compound; symmetry; system; experimental value; theory; remark; result
PdGeTe₄; P2/m; -; -; SevenNet-l3i5 (machine-learned potential); doubtful: it includes the strain energy of another functional's geometry; formation energy from the elements -0.13 eV/atom
CaPbZr2O6; Imm2; -; -; r²SCAN; doubtful: two programs disagree under PBEsol; formation energy from the elements -3.13 eV/atom
Sr₂Ca₂AsS₂Cl; Imm2; -; -; PET-MAD-S 1.6 (machine-learned potential); -; incompressibility 47 GPa
RbCd₄P₂As; R-3m; under biaxial strain of +1% in the (0001) plane; -; GGA-PBEsol; -; "energy relative to the unstrained structure 1.661 meV per atom; half-trace of the in-plane stress tensor (compression negative) 1.024 GPa"
C₂N₂; Pbca; -; highest zone-centre phonon 2340 cm⁻¹ (20 K, Raman spectroscopy); rVV10; without LO-TO splitting; maximum zone-center phonon frequency (no LO-TO splitting) 2313 cm⁻¹
Sr4PbTe5; I4/mmm; -; -; r²SCAN; -; cell volume per atom 37.2 A^3/atom
N₂S₃O; Cc; 4 GPa; -; r2SCAN+D3(BJ); -; softest optical mode frequency at q = 0 (negative if unstable) 82.18 cm⁻¹
ordered Sn₀.₆Si₀.₃Ge₀.₁; R3m; -; -; HSE; -; calculated band gap Eg 0.16 eV
TeO₂; Aea2; -; TeO2 (P41212): highest zone-centre phonon 786 cm⁻¹ (at 85 K, by Raman scattering, on a single crystal); r2SCAN+D3(BJ); without LO-TO splitting; maximum zone-center phonon frequency (no LO-TO splitting) 642 cm⁻¹
Ba5In; P4/mmm; -2.4% biaxial strain in the (100) plane; -; HSE12; -; calculated band gap Eg 0.00 eV
Ba₂Au₃Pb; Pmm2; -; -; r²SCAN; -; formation energy from the elements -0.73 eV/atom
MgHg2ZnTe4; P3m1; on the lattice of CdHg2ZnTe4; -; r²SCAN; -; "mean NN distance 2.774 Å; average Mg-site bond length (4 nearest neighbors) 2.799 Å"
NaSrInF6; P312; -; -; optB88-vdW; -; cell volume per atom 16.2 A^3/atom
MnIn; P6/mmm; +1% uniaxial strain along [11-20]; -; r²SCAN; -; softest optical mode frequency at q = 0 (negative if unstable) 54.94 cm⁻¹
Sc₃GaAl₂N₆; P-3m1; fixed Sc₃InAl₂N₆ cell; -; SCAN0; -; calculated band gap Eg 3.21 eV
2H β-GaSe; -; -; volume 24.24 Å³/atom (diffraction); rVV10; -; cell volume per atom 25.7 A^3/atom
WSnO₄; Pnna; under biaxial strain of +2.25% in the (100) plane; -; r²SCAN; -; "energy relative to the unstrained structure 7.755 meV per atom; half-trace of the in-plane stress tensor (compression negative) 3.917 GPa"
GaSbSe₄; P-42c; -; -; r2SCAN+D3(BJ); -; formation energy from the elements -0.29 eV/atom
Ag₂Al; P2₁/m; -; -; GGA-PBEsol; without LO-TO splitting; maximum zone-center phonon frequency (no LO-TO splitting) 269 cm⁻¹
Sn₃PbCl₄I₄; P1; -; -; r2SCAN+rVV10; doubtful; harmonic average of the effective mass of holes over crystal directions 1.922 m0
BaSrPdZn; R3m; -; -; PET-OMat-S (machine-learned potential); -; formation energy from the elements -0.45 eV/atom
KTl₂InBr₄; P2/m; -2.4% biaxial (100) strain at constant perpendicular cell length; -; GGA-PBEsol; -; "energy relative to the unstrained structure 5.488 meV per atom; half-trace of the in-plane stress tensor (compression negative) -1.103 GPa"
Ba3AsBr3; Pm-3m; on the lattice of Sr3AsBr3; -; r²SCAN; -; "mean NN distance 3.127 Å; average Ba-site bond length (6 nearest neighbors) 3.127 Å"
ordered Sc₀.₅In₀.₅N; R3m; -; -; GGA-PBEsol; -; "softest optical mode frequency at q = 0 (negative if unstable) 106.1 cm⁻¹; mean high-frequency relative permittivity 7.121; mean long-wavelength refractive index 2.668"
ZnSnO2; I4mm; -; -; DD-r2SCANH; -; calculated band gap Eg 2.96 eV
CaTiGa; P4/nmm; fixed CaScGa cell; -; r²SCAN; -; "average DOS within approximately ±0.2 eV of the Fermi level 0.587 states/eV per atom; isotropically averaged Drude plasma energy 2.293 eV; in-plane Drude plasma frequency 2.534 eV; Drude ħω_p (c-axis component) 1.712 eV; orientation-averaged ρλ product 28.78 10⁻¹⁶ Ω m²; ρλ perpendicular to the c-axis 23.17 10⁻¹⁶ Ω m²"
ordered NbW₀.₅Mo₀.₅; P4mm; -; -; PBEsol+DMFT; -; "largest lasting magnetic moment of any d shell in the paramagnetic regime 0.086 Bohr magnetons; largest instantaneous d-shell moment m_inst 1.735 Bohr magnetons; quasiparticle mass enhancement factor m*/mb 1.069"
Ti₂HfNbRu₄; P4/mmm; -; -; MACE-MPA-0 (machine-learned potential); -; cell volume per atom 15.5 A^3/atom
BeZn₃S₄; P3m1; -; -; MGGAC; -; CBM effective mass 0.26 m0
Ag₂ZnGeS₂Te₂; Fmm2; -; -; r²SCAN; without LO-TO splitting; maximum zone-center phonon frequency (no LO-TO splitting) 311 cm⁻¹
TiFeCoSi; F-43m; fixed CrFeCoSi cell; unstrained TiFeCoSi (F-43m): saturation moment per atom 0.3108 μB (magnetometry); vdW-DF-cx; -; net spin moment 0.25 Bohr magnetons per atom
cubic double perovskite Sr₂AlTaO₆; -; under biaxial strain of +2% in the (110) plane; -; GGA-PBEsol; -; "softest optical mode frequency at q = 0 (negative if unstable) -55.59 cm⁻¹; mean high-frequency relative permittivity 4.385; mean long-wavelength refractive index 2.094"